CsLaMnCl6 (P312, #149), In_{Mn} defect, substitution level 1/6
functional: DFT-r2SCAN
cell parameter a: 7.048 Å
lattice constant c: 7.638 Å
average of the 6 shortest interatomic distances from the doping site: 2.763 Å
ΔV_atom/V_atom: 0.960 %

Ba6PtAu2P (R3, #146), Au_{P}⁰ defect, periodic cell with 40 atoms
functional: DFT-PBEsol
D(E) averaged from about 0.4 eV below to about 0.4 eV above EF: 0.712 states/eV per atom

Y2Hf2N3 (C2/m), (001) surface, 10.9 Å film
functional: DFT-PBEsol
D(E) averaged from about 0.2 eV below to about 0.2 eV above EF: 0.534 states/eV per atom

InAlO3 (R3c, #161), (11-20) surface, t_film = 7.7 Å
functional: HISS
calculated direct gap Eg,dir: 4.309 eV

monoclinic aluminum niobate, Ni_{Al} defect, substitution level 1/6
functional: DFT-r2SCAN
calculated ε(lowest unoccupied) − ε(highest occupied): 0.983 eV

AgCu3Al3 (R3m, #160)
functional: DFT-r2SCAN
cell parameter a: 2.761 Å
lattice constant c: 45.19 Å

Ba2YPdO6 (Fm-3m, #225), Ba_{i}⁰ defect, periodic cell with 40 atoms
functional: DFT-PBEsol
D(E) averaged from about 0.4 eV below to about 0.4 eV above EF: 0.555 states/eV per atom

MgScNi (P4/mmm, #123), (101) surface, t_film = 9.1 Å
functional: DFT-r2SCAN
nearest-neighbor distance averaged over all atoms: 2.625 Å
slab thickness between the outermost nuclei: 7.774 Å
shortest interatomic distance: 2.421 Å

Ca3InO (Pm-3m, #221), Na_{Ca} defect, 8.33% Na doping
functional: DFT (LDA)
D(E) averaged from about 0.4 eV below to about 0.4 eV above EF: 0.520 states/eV per atom

SrTiSn3 (P6_3/mmc, #194), (11-20) surface, t_film = 3.5 Å
functional: r2SCAN+SOC
electron work function: 4.33 eV

AlTaNbW5 (Pm, #6)
functional: DFT-PBEsol
D(E) averaged from about 0.4 eV below to about 0.4 eV above EF: 0.644 states/eV per atom
polycrystalline shear modulus in the Voigt-Reuss-Hill approximation: 101.2 GPa
aggregate Young's modulus Y (VRH): 268.2 GPa
maximum phonon frequency at Γ (simulation cell): 334.9 1/cm
energy of mixing ΔE_mix (reference states: AlTa2W5 and AlNb2W5, both in space group Pm): 1.573 meV atom⁻¹
Poisson's ratio (Voigt–Reuss–Hill average): 0.326

TaWS2Se2 (P3m1)
functional: r2SCAN+rVV10
D(E) averaged from about 0.4 eV below to about 0.4 eV above EF: 0.348 states/eV per atom

Pb3Sn2Se5 (Immm), (100) surface, 8.5 Å film
functional: DFT-HSE06
electron affinity: 3.38 eV

Sc5Bi4Se, (001) film, around 15 Å in thickness, indices relative to the ordered structure's axes, outermost Bi exchanged for Sb
functional: optPBE-vdW
electron work function: 4.08 eV

Mg5Zn3O8 (P2/m, #10), Ag_{Mg} defect (site 3 of 3), substitution level 1/10
functional: r2SCAN-L
remark: doubtful: it includes the strain energy of another functional's geometry
energy of substitution: 6.48 eV

BiSb2Au3F18 (Immm)
functional: PET-MAD-S 1.6 (machine-learned potential)
formation energy per atom: -1.88 eV/atom

TlCuHfS3 (Cmcm), (110) surface, 10.6 Å film
functional: DFT-PBEsol
calculated band gap: 1.02 eV

In2CuCl2Br2 (I4/mmm, #139)
functional: DFT-HSE06
D(E) averaged from about 0.4 eV below to about 0.4 eV above EF: 0.415 states/eV per atom

KBaBi, (11-20) film, approximately 12 Å thick
functional: N12-SX
calculated band gap: 0.15 eV

BaYSe2F (P4/mmm), neutral Y vacancy, 30-atom cell, from the pure elements
functional: DFT-HSE06
remark: doubtful: it includes the strain energy of another functional's geometry
energy of formation: 10.46 eV

LaMo2Si2C (P4/mmm, #123)
functional: DFT-HSE06
D(E) averaged from about 0.4 eV below to about 0.4 eV above EF: 0.344 states/eV per atom

PdNi4, (110) film, approx. thickness: 9 Å, orientation: {100} (parent cubic basis), substitution: Pt for outermost Pd
functional: DFT (LDA)
electron work function: 5.29 eV

silver aluminum sulfide (AgAlS2) (P3m1, #156), C_{S} defect (4-fold site), substitution level 1/18
functional: DD-r2SCANH
calculated largest eigenvalue gap in the neighborhood of the Fermi level: 1.142 eV
calculated ε(lowest unoccupied) − ε(highest occupied): 0.000 eV
total magnetization of the cell: 2 μ_B
max. atomic spin moment ms: 0.534 μ_B
measured: undoped AgAlS2 (I-42d): band gap 3.13 eV (single crystal, room-temperature gap)

MnSnSe4, sheet
functional: DFT (LDA)
D(E) averaged from about 0.4 eV below to about 0.4 eV above EF: 0.339 states/eV per atom
spin polarization near EF: -21.60 %
max. atomic spin moment ms: 2.721 μ_B